Task: estimate the PET-OMat-S (machine-learned potential) result for Pb$_4$SSe$_2$Te (No. 25) (under 1.5 GPa).
Answer: mean atomic volume 29.9 Å³ per atom

Task: estimate the DFT-r2SCAN result for AuTlTe2 (I-4m2).
Answer: mean atomic volume 30.6 Å³ per atom

Experiment gives AgBiSe2 (R-3m) a volume of 24.77 Å³/atom (diffraction).
Task: estimate the DFT-PBEsol result for rhombohedral AgBiSe$_2$ (No. 166).
Answer: mean atomic volume 23.8 Å³ per atom

Q: What does DFT-PBEsol give for TaNb$_2$WO$_8$ (No. 2) (-2% uniaxial strain parallel to [010])?
A: The mean atomic volume is 11.4 Å³ per atom.